DFT results

Q: What does GGA-PBEsol give for Fe6InGe (space group P4/mmm) (+1.5% shear strain between [110] and [001])?
A: The magnetization M is 1.68 μ_B/atom.

Q: What does MS-PBEl give for FeNi5Pd (space group Imm2)?
A: The magnetization M is 0.99 μ_B/atom.

Task: estimate the HSE result for Np2Se5 (space group P42/nmc, No. 137) (remark: doubtful: the k-mesh, or the interpolation on it, may be too coarse).
Answer: magnetization M 1.04 μ_B/atom

Task: estimate the rev-vdW-DF2 result for VPtS2Se2 (space group Pm, No. 6) (using the TaPtS2Se2 cell parameters).
Answer: magnetization M 0.16 μ_B/atom

Task: estimate the PBEsol+U result for wolframite-type MnMoO4 (space group P2/c, No. 13) (-2.25% isotropic strain within the (001) plane).
Answer: magnetization M 0.83 μ_B/atom

Task: estimate the r²SCAN result for AgCr4MnSe8 (space group F-43m, No. 216) (-1.6% isotropic strain within the (001) plane).
Answer: magnetization M 1.14 μ_B/atom

Q: What does r²SCAN give for VPtAl (space group P63/mmc) (spins ferromagnetic) (remark: doubtful)?
A: The magnetization M is 0.76 μ_B/atom.

Q: What does PBEsol+SOC give for Co2Pt (space group P-3m1, No. 164) (+1% isotropic strain within the (0001) plane)?
A: The magnetization M is 1.22 μ_B/atom.

Measurements on unstrained MnB2 (AlB2 type, P6/mmm) find a saturation moment per atom of 0.0633 μB.
Q: What does HSE give for MnB2 (space group P6/mmm, No. 191) (uniaxially strained by +1.2% along [0001])?
A: The magnetization M is 0.00 μ_B/atom.

Experimentally, Sr2FeMoO6 (I4/m) has a saturation moment per atom of 0.35 μB (B-site ordered double perovskite, powder, 5 K, SQUID magnetometry).
Q: What does PBEsol+SOC give for tetragonal Sr2FeMoO6 (space group I4/m, No. 87)?
A: The magnetization M is 0.40 μ_B/atom.

Q: What does r²SCAN give for CrSn3 (space group I4/mmm, No. 139)?
A: The magnetization M is 1.05 μ_B/atom.

Task: estimate the N12 result for Pt4Co4Si3Ge (space group Pm, No. 6).
Answer: magnetization M 0.19 μ_B/atom